DFT results

Crystal & Space group & System & measured & Functional & Remark & Result \\
\hline
Li4MnCo3O8 & R-3m & - & - & GGA-PBEsol & - & largest spin moment on one atom 2.294 μB \\
SiGe7 & Cm & -2% biaxial strain in the (010) plane & - & r²SCAN & - & energy relative to the unstrained cell 11.11 meV/atom; mean in-plane stress, positive in tension -3.902 GPa \\
K2NiF4-type Sr₂SnO₄ & I4/mmm, #139 & +1.5% (001) biaxial strain & unstrained Sr2SnO4 (Cmce): optical gap 4.6 eV (roughly, at an unstated temperature, by optical absorption) & GW (G₀W₀@PBE) & - & calculated band gap 4.01 eV \\
Bi1 Sb1 & P2/c, #13 & -0.5% (001) biaxial strain & - & AM05 & - & calculated band gap 0.00 eV \\
ordered ZnTe₀.₇₅Se₀.₂₅ & P-43m, #215 & - & - & revTPSS & - & mean electron effective mass 0.10 m_e \\
Pd1 Sn1 Th1 & F-43m, #216 & - & - & AM05 & - & formation energy -0.88 eV/atom \\
ordered Cd₀.₅Zn₀.₅O & P3m1, #156 & -1.5% (0001) biaxial strain & - & GGA-PBEsol & - & volume 13.7 Å³/atom \\
B1 SiC & - & - & - & r²SCAN & doubtful: it includes the strain energy of another functional's geometry & energy relative to the R3m structure 834.4 meV/atom \\
Si2 Sn1 & P3m1, #156 & fixed GeSi₂ cell & - & LDA & - & mean distance to the nearest neighbour 2.321 Å; mean distance from the Sn site to its 4 nearest neighbours 2.420 Å \\
Mo3 Pt2 Ru1 Si3 & P3m1, #156 & - & - & GGA-PBEsol & - & density of states within about 0.2 eV of the Fermi level 0.384 states/eV per atom \\
MgCdS2 & R-3m & -1.5% biaxial strain in the (0001) plane & - & GGA-PBE & - & static dielectric constant 22.7 \\
ordered Al₀.₅Ga₁.₅O₃ & R-3, #148 & - & - & GGA-PBEsol & doubtful: it includes the strain energy of another functional's geometry & formation energy -2.18 eV/atom \\
rock-salt AgBr & Fm-3m, #225 & under 1.5 GPa pressure & AgBr (face centered cubic, Fm-3m) at ambient pressure: density 6.47 g/cm³; AgBr (sodium chloride structure, Fm-3m) at ambient pressure: a = 5.77 Å (298 K) & r²SCAN & - & lattice constant a 5.725 Å; density 6.647 g/cm³; mean distance to the nearest neighbour 2.863 Å; shortest distance from Br to its first shell of neighbours 2.863 Å; longest distance from Br to its first shell of neighbours 2.863 Å; change in volume -2.972 % \\
Sb2S3 & R-3m & - & Sb2S3 (Pnma): volume 24.22 Å³/atom (128 K, diffraction) & LDA & - & volume 22.7 Å³/atom \\
bcc Ta & - & +1.5% (001) biaxial strain & unstrained Ta (Im-3m): volume 18.01 Å³/atom (diffraction) & EAM (force field) & - & volume 18.3 Å³/atom \\
MnFeNiAl & F-43m & - & - & GGA-PBEsol & - & shear modulus (Hill average) 103.8 GPa; Young's modulus (Hill average) 266.2 GPa; elastic constant C11 280.9 GPa; elastic constant C12 165.2 GPa; elastic constant C44 153.4 GPa; largest spin moment on one atom 2.616 μB \\
Al2 O3 & R-3, #148 & +1.6% (0001) biaxial strain & unstrained Al2 O3 (hR10, R-3c): band gap 8.7 eV (ceramic, >99% purity) & PBE0@PBE & - & calculated smallest direct gap 7.900 eV \\
Cd1 Li2 Pt1 & F-43m, #216 & - & - & GGA-PBE & - & volume 16.2 Å³/atom \\
GaB7N8 & Imm2 & at 1 GPa & - & GFN1-xTB (tight binding) & - & mean electron effective mass 0.82 m_e \\
HfNbSe4 & P2/m & - & - & AM05 & - & calculated band gap 0.00 eV \\
O6 Si2 Sn1 & C222, #21 & - & - & rigid-ion Morse (force field) & - & volume 16.8 Å³/atom \\
L12 Ni3Pt & Pm-3m & - & - & SevenNet-l3i5 (machine-learned potential) & - & shear modulus (Hill average) 76.64 GPa; Young's modulus (Hill average) 205.2 GPa; elastic constant C11 279.5 GPa; elastic constant C12 178.8 GPa; elastic constant C44 101.6 GPa; Poisson's ratio (Hill average) 0.339 \\
C3 Cr1 Ta2 & P-3m1, #164 & - & - & LDA (VWN) & - & net magnetic moment 0.24 μB/atom \\
Mo1 N3 W2 & Immm, #71 & - & - & GGA-PBEsol & doubtful: it includes the strain energy of another functional's geometry & formation energy -0.26 eV/atom \\
CsCl-type InSb & Pm-3m & - & - & LDA & - & density of states within about 0.2 eV of the Fermi level 0.569 states/eV per atom \\
Ba2SiN2Cl2 & C2/m & - & - & GGA-PBE & - & mean electron effective mass 0.52 m_e \\
NaAg3Cl4 & P-43m & - & - & GFN1-xTB (tight binding) & - & mean electron effective mass 1.11 m_e \\
W3MoO12 & P4 & - & - & GGA-PBE & doubtful & hole mass (harmonic mean over directions) 2.543 m_e \\
GaAl2PAs2 & Cm & -1.5% biaxial strain in the (001) plane & - & GFN1-xTB (tight binding) & - & energy relative to the unstrained cell 3.493 meV/atom; mean in-plane stress, positive in tension -1.724 GPa \\
Ba1 Bi1 In1 & P6₃/mmc, #194 & - & - & WC & - & volume 36.7 Å³/atom \\
Mo4 N6 W1 Zr1 & P3m1, #156 & under 2 GPa pressure & - & rev-vdW-DF2 & - & calculated band gap 0.00 eV \\
Nb1 O6 Ta1 Zr1 & P3m1, #156 & - & - & GGA-PBEsol & doubtful: it includes the strain energy of another functional's geometry & formation energy -2.97 eV/atom \\